Calculated properties

hybrid DFT (HSE06) gives tetragonal InRh2Ta2 (I4/mmm, no. 139) a volume of 16.8 Å³ per atom. hybrid DFT (HSE06) gives trigonal Ga3P2As (P3m1, no. 156) ((0001) biaxial strain, ε = -3%) a calculated smallest direct gap of 2.305 eV. In experiments on unstrained CsIO3 (R3m), the band gap is 4.2 eV (powder). DD-RSH-CAM predicts that rhombohedral cesium iodate (R3m, no. 160) (lattice fixed to that of RbIO3) has a calculated band gap of 5.39 eV. DFT-PBEsol gives tetragonal BiYGd (I4/mmm, no. 139) a density of 8.886 g/cm³, a mean distance to the nearest neighbour of 3.136 Å and a mean distance from Gd to its 8 nearest neighbours of 3.209 Å. vdW-DF3-opt1 predicts that rhombohedral HgHfSe2 (R-3m, no. 166) (lattice fixed to that of HfHgS2) has a density of states within about 0.2 eV of the Fermi level of 0.159 states/eV per atom and a mean Fermi velocity of 3.439 10⁵ m/s. PET-OMat-S+D3(BJ) (machine-learned potential) predicts that rhombohedral Ti2Ge5C7 (R3m, no. 160) (lattice fixed to that of Ti2Si5C7) (remark: without LO-TO splitting) has a top optical phonon of 855 cm⁻¹. hybrid DFT (HSE06) predicts that hexagonal In2AlP3 (P6_322, no. 182) has an energy of formation of -0.04 eV per atom. hybrid DFT (HSE06) gives rhombohedral ZnBeSeTe (R3m, no. 160) a calculated band gap of 2.42 eV. PET-OMat-S (machine-learned potential) predicts that orthorhombic CuTi3 (Immm, no. 71) has a bulk modulus of 106 GPa. GFN1-xTB (tight binding) gives tetragonal Cu2BeCl4 (I-42m, no. 121) a lowest optical phonon at the zone centre (negative if imaginary) of 77.59 cm⁻¹. GAM gives IrCuAl2 (P4/mmm) a calculated band gap of 0.00 eV. DFT (LDA) gives tetragonal GaBP2 (P-4m2, no. 115) (under an applied pressure of 8 GPa) a volume of 14.5 Å³ per atom. SCAN gives trigonal NbTaSrBa3Se9 (P3m1, no. 156) (remark: doubtful: it includes the strain energy of another functional's geometry) an energy of formation of -1.51 eV per atom. SCAN gives Mn2CoSn (F-43m) (+2% biaxial strain in the (111) plane) a density of states within about 0.2 eV of the Fermi level of 0.219 states/eV per atom and a mean Fermi velocity of 7.852 10⁵ m/s. PET-OMat-S (machine-learned potential) predicts that YGaAl3N5 (Imm2) (remark: doubtful: the cell is unstable against strain in DFT) has a bulk modulus of 163 GPa. In experiments on PtMn3 (Pm-3m), the volume is 14.08 Å³/atom (diffraction). DFT (LDA) predicts that tetragonal PtMn3 (P4mm, no. 99) (remark: not the ground state) has a volume of 11.4 Å³ per atom. SevenNet-l3i5 (machine-learned potential) predicts that rhombohedral ordered Mg0.5Cd0.5CuO2 (R3m, no. 160) has a lowest optical phonon at the zone centre (negative if imaginary) of 33.98 cm⁻¹. DFT (r2SCAN) gives orthorhombic PbAg2S3 (Cmc2_1, no. 36) (lattice fixed to that of Ag2GeS3) (remark: doubtful: this method may have relaxed the cell to another structure than the given one) a lowest optical phonon at the zone centre (negative if imaginary) of 26.52 cm⁻¹. DFT (r2SCAN) gives trigonal Ga2Cu3Ag (P3m1, no. 156) an energy of formation of 0.06 eV per atom. PBEsol+SOC predicts that tetragonal Ni3Mo (I4/mmm, no. 139) (lattice fixed to that of MoPt3) has a density of states within about 0.2 eV of the Fermi level of 1.127 states/eV per atom and a largest spin moment on one atom of 0.002 μB. DFT (r2SCAN) predicts that CaLaIrRuSn2 (Pmm2) has a volume of 24.3 Å³ per atom. DFT-PBEsol gives orthorhombic ordered Ga0.8Al0.2P0.8Sb0.2 (Imm2, no. 44) ((001) biaxial strain, ε = -2%) a volume of 21.2 Å³ per atom. DFT (r2SCAN) predicts that hexagonal CaBaPH (P6_3mc, no. 186) has a lattice constant a of 4.779 Å, a lattice constant c of 10.87 Å, a density of 3.232 g/cm³ and a mean distance to the nearest neighbour of 2.554 Å. optB88-vdW gives orthorhombic ordered Hg0.4Zn0.6S0.4Te0.6 (Imm2, no. 44) a volume of 28.6 Å³ per atom.